DFT results

## orthorhombic zinc germanium nitride
PBEsol results
atomic volume: 11 Å3/atom
lab value: volume 11.40 Å³/atom (diffraction)

## intermetallic TaMnPd₆ (P4/mmm), at 15 GPa
r2SCAN results
total magnetic moment per atom: 0.6 μB per atom

## LaVS₄ (lanthanum vanadium sulfide) (I4₁/a)
SevenNet-0 (machine-learned potential) results
enthalpy of formation: -1.2 eV atom⁻¹

## C₇H₄Br₂O (P2₁/m), +1.5% biaxial strain in the (010) plane
HSE06+D3 results
calculated band gap Eg: 2.9 eV

## As₃Ga₆InN₄ (R3m), +0.5% biaxial strain in the (0001) plane
HSE06 results
density of states within about 0.4 eV of the Fermi energy: 0.070 states/eV per atom
strain energy per atom: 0.546 meV per atom
mean in-plane stress σ∥ (positive = tensile): 1.077 GPa

## Co₃FeMnNi₂Pt (P2/m), +2.4% biaxial strain in the (001) plane
HSE06 results
density of states within about 0.2 eV of the Fermi energy: 0.299 states/eV per atom
spin polarisation in the vicinity of the Fermi level: -37.62 %
maximum local spin moment: 3.914 Bohr magnetons

## As₅Ga₆P (C2)
PBEsol results
average electron effective mass: 0.04 m_e

## SrCuSe₂ (strontium copper selenide) (Cmcm), +2.4% biaxial strain in the (001) plane, other dimensions held
PBEsol+DMFT results
maximum long-time d-shell magnetic moment in the paramagnetic phase: 0.005 Bohr magnetons
largest instantaneous d-shell magnetic moment: 0.421 Bohr magnetons
quasiparticle mass enhancement factor m*/mb: 1.006

## CaIn₂Te₄ (calcium indium telluride) (I422), -4.5% biaxial strain in the (001) plane, other dimensions held
HSE06 results
average electron effective mass: 0.25 m_e

## intermetallic LuMn₂Sn₂ (I4/mmm), -1.5% biaxial strain in the (100) plane
HSE06 results
remark: not the ground state
atomic volume: 23 Å3/atom

## intermetallic CrPt₄ (P-1), -3.6% biaxial strain in the (100) plane
LDA results
total magnetic moment per atom: 0.0 μB per atom

## CoO₆PSr₂ (Fm-3m)
PET-OMat-S (machine-learned potential) results
remark: without LO-TO splitting
top zone-centre optical mode: 706 cm⁻¹

## Bi₄S₃ (bismuth sulfide) (R-3m)
r2SCAN+D3(BJ) results
enthalpy of formation: -0.3 eV atom⁻¹

## Sb4SeO7 (P-1)
B3PW91 results
calculated band gap Eg: 1.1 eV

## intermetallic TaCoNi₂ (P4/mmm)
r2SCAN results
θD from the mean sound velocity: 462.2 K

## CCoCrFeY (Pmmm)
LDA results
atomic volume: 12 Å3/atom